trigonal AsInNiO6 in P312 by HSE06 hybrid DFT → calculated least direct gap 3.26 eV
cubic BeF4Na2 in Fd-3m by r2SCAN meta-GGA → volume 10.8 Å³ per atom; vs observed: BeF4Na2 (P21/c): volume 12.51 Å³/atom (diffraction)
AgBe71 in P-62m by DFT (PBEsol) → volume 8.0 Å³ per atom
trigonal CuSe in P-3m1 by r2SCAN meta-GGA → density 6.01 g/cm³, cohesive energy 3.41 eV/atom, states at Fermi level 0.53 per eV per atom; vs observed: CuSe (P63/mmc): cohesive energy 603 kJ/mol, or 3.12 eV per atom (heats of formation); CuSe (klockmannite, P63/mmc): density 6.12 g/cm³ (calculated from X-ray cell)